| crystal | symmetry | system | experimental value | functional | remark | electron affinity [eV] |
|---|---|---|---|---|---|---|
| AgGaSeTe | P3m1 | (11-20) surface, 3.8 Å film | - | PBE+D3(BJ) | - | 3.9 |
| LiSbSe$_{2}$ | Cm | (010)-oriented surface, 8.6 Å film | - | PBE | - | 4.5 |
| zirconia | P4$_{2}$/nmc | (100)-oriented surface, 3.6 Å film | ZrO2 (phase not stated): electron affinity 2.5 eV | PBEsol | - | 2.6 |
| BiSbTe$_{3}$ | - | neutral antimony-on-bismuth antisite defect in a sheet, 35-atom cell | - | PBEsol+D3(BJ) | - | 4.6 |
| rhombohedral Al4C3 | R-3m | (11-20) surface, 8.3 Å film | - | PBEsol | - | 3.9 |
| Ga2AlAs3 | P3m1 | (11-20) surface, 10.1 Å film | - | LDA | - | 4.4 |
| LaBC | I4mm | (100) surface, 9.9 Å film | - | r²SCAN | - | 1.7 |
| AsIn$_{3}$P$_{2}$ | Imm2 | (010)-oriented surface, 6.4 Å film | - | RPBE | - | 4.2 |
| ordered TlCl$_{0.5}$I$_{0.5}$ | Amm2 | two-dimensional (2D) nanosheet, 2 layers | - | LDA | doubtful | 3.6 |
| ordered Sn$_{0.5}$Ge$_{0.5}$O$_{2}$ | Cmmm | (010)-oriented surface, 13.1 Å film | - | PBE+D3(BJ) | - | 6.6 |
| BiGe$_{2}$SbTe$_{5}$ | Cm | (010)-oriented surface, 6.1 Å film | - | PBEsol | - | 3.8 |
| rock-salt lead telluride | - | (001)-oriented surface, 16.1 Å film | PbTe (Fm-3m): electron affinity 4.6 eV (photoemission) | PBEsol | - | 3.8 |